{"formula": "trigonal Bi₂Se₂ICl", "sg": "No. 156", "case": "(1+1) SL", "xc": "HSE06+D3(BJ)", "volume [Å³ per atom]": 30.4}
{"formula": "tetragonal Y₆Ru₄ZnCd", "sg": "No. 123", "case": "(2+2) SL", "xc": "PET-OMAD-S (machine-learned potential)", "volume [Å³ per atom]": 20.4}
{"formula": "Cs2MnCdBr6", "sg": "P-3m1", "case": "1 + 1 superlattice", "xc": "r2SCAN+rVV10", "volume [Å³ per atom]": 32.7}
{"formula": "CoIn2", "sg": "I4/mcm", "xc": "HSE06", "remark": "doubtful", "volume [Å³ per atom]": 19.0, "experiment": "CoIn2 (Fddd): volume 18.46 Å³/atom (diffraction)"}
{"formula": "orthorhombic CaCoAuSiGe", "sg": "No. 44", "case": "(1+1) SL", "xc": "r2SCAN", "volume [Å³ per atom]": 17.6}
{"formula": "monoclinic PdCuTe₄", "sg": "No. 10", "xc": "r2SCAN", "volume [Å³ per atom]": 25.3}
{"formula": "tetragonal SrMgPF", "sg": "No. 129", "xc": "PBEsol", "volume [Å³ per atom]": 19.4}
{"formula": "orthorhombic SiC (silicon carbide)", "sg": "No. 65", "xc": "GFN1-xTB (tight binding)", "volume [Å³ per atom]": 15.3, "experiment": "SiC (51-layer polytype, R3m): volume 10.34 Å³/atom (diffraction)"}